Calculated properties

crystal; symmetry; lab value; method; result
zincblende aluminum phosphide; -; smallest direct gap = 3.63 eV (zincblende, at zone centre, extrapolated to 0 K); HSE; calculated direct gap Eg^dir 4.15 eV
wurtzite beryllium oxide; P63mc, no. 186; volume = 6.90 Å³/atom (diffraction); PBE+D3; average volume per atom 7 Å^3/atom
iridarsenite (iridium diarsenide); -; volume = 17.34 Å³/atom (diffraction); GGA-PBEsol; average volume per atom 17 Å^3/atom
orthorhombic potassium cyanide; Pmmn, no. 59; KCN (NaCl type, Fm-3m): bulk modulus = 14.3 GPa; optB88-vdW, Reuss's bound, as under hydrostatic pressure; bulk elastic modulus 18 GPa